Computed values

r2SCANh predicts that MgHgCd2Te4 in I-42m has a volume of 34.9 Å³/atom.
r2SCAN predicts that PdPt2Si in Pnma has a volume of 14.7 Å³/atom.
r2SCAN predicts that Mo5Nb in Cmmm has a volume of 16.0 Å³/atom.
r2SCAN+rVV10 predicts that zinc-blende ClCu in F-43m has a volume of 18.9 Å³/atom. Measurements on ClCu (F-43m) find a volume of 19.90 Å³/atom (diffraction).
r2SCAN predicts that monoclinic BiO3Sc has a volume of 13.8 Å³/atom. As measured, BiO3Sc (C2) has a volume of 13.73 Å³/atom (diffraction).
r2SCAN predicts that CaNi2Zn3 in P6/mmm has a volume of 15.4 Å³/atom.
r2SCAN gives PZr3 in P42/n (no spin) a volume of 19.7 Å³/atom.
HSE06 predicts that ThPtSn in F-43m has a volume of 25.9 Å³/atom.
r2SCAN gives BaCoO3 in C2/m a volume of 12.6 Å³/atom. Experimentally, BaCoO3 (P-6m2) has a volume of 13.11 Å³/atom (diffraction).
r2SCAN+rVV10 gives CuGeInSe4 in I-4 a volume of 25.1 Å³/atom.
r2SCAN+rVV10 gives CoGaLa2O6 in Pmma a volume of 11.2 Å³/atom.
r2SCAN predicts that C16CrO48Ti7 in P-1 has a volume of 11.4 Å³/atom.
optB86b-vdW gives ilmenite-type GeMgO3 a volume of 9.9 Å³/atom. When GeMgO3 (R-3) is measured, the volume is 9.67 Å³/atom (diffraction).
r2SCAN+U predicts that AlO5Ti2 in Cmcm has a volume of 10.9 Å³/atom.
r2SCAN gives Pt2Sr3 in R-3 a volume of 29.8 Å³/atom.
r2SCAN+rVV10 predicts that In36MnSe17Te18 in P3m1 has a volume of 31.9 Å³/atom.
r2SCAN predicts that AuHoIn in P-62m has a volume of 22.4 Å³/atom. As measured, AuHoIn (P-62m) has a volume of 22.02 Å³/atom (diffraction).
r2SCAN gives BaIn2 in Imma a volume of 32.6 Å³/atom.
r2SCAN predicts that Ag2BaKPo4 in I4mm has a volume of 34.0 Å³/atom.
r2SCAN gives MoTc2P12 in C2/c a volume of 15.5 Å³/atom.
r2SCAN predicts that Ga6Sc5 in Cmmm has a volume of 19.6 Å³/atom.
r2SCAN predicts that Mg7PdPr24 in P4/mmm (no spin) has a volume of 32.0 Å³/atom.
HSEsol gives Sb16Si7TiZn8 in I-4 a volume of 27.0 Å³/atom.
r2SCAN+rVV10 predicts that GeLiSbSe3 in Pmn21 has a volume of 22.9 Å³/atom.